Calculated properties

Experiment gives BaF2 (Fm-3m) a smallest direct gap of 11.0 eV (far-UV reflectance). PBEsol0 gives cubic BaF2 [Fm-3m] a computed smallest direct gap of 9.361 eV. B3PW91 predicts that ordered PbHgS0.5Se1.5 [Pm, No. 6] has a computed smallest direct gap of 1.417 eV. HSE06 predicts that SnGe2O6 [C222] (on the lattice of Ti2SnO6) has a computed smallest direct gap of 3.373 eV. GW (G₀W₀@PBE) gives ZnSnO2 [P4mm, No. 99] a computed smallest direct gap of 2.531 eV. BLYP gives ordered In0.25Ga0.25Al0.5N [Pm, No. 6] a computed smallest direct gap of 1.510 eV. GFN1-xTB (tight binding) predicts that ordered Ge0.625Si0.375 [P3m1, No. 156] has a computed smallest direct gap of 0.378 eV. GGA-PBE predicts that ordered Ge0.25Si0.75O2 [Fmm2, No. 42] has a computed smallest direct gap of 4.870 eV. LDA predicts that SnGeSb2Te5 [R3m, No. 160] has a computed smallest direct gap of 0.275 eV. GW (G₀W₀@PBE) gives ordered Si0.5Ge0.5 [Pmma, No. 51] (under biaxial strain of -2% in the (010) plane) (remark: doubtful: the step to a band edge, which was taken from another method's bands, may not hold here) a computed smallest direct gap of 0.671 eV. LDA predicts that 2H-WTe2 [P63/mmc, No. 194] has a computed smallest direct gap of 0.997 eV. PBE0@PBE gives 2H-LiNbS2 a computed smallest direct gap of 2.769 eV. GGA-PBE predicts that LiBiO2 [R-3m, No. 166] has a computed smallest direct gap of 1.472 eV.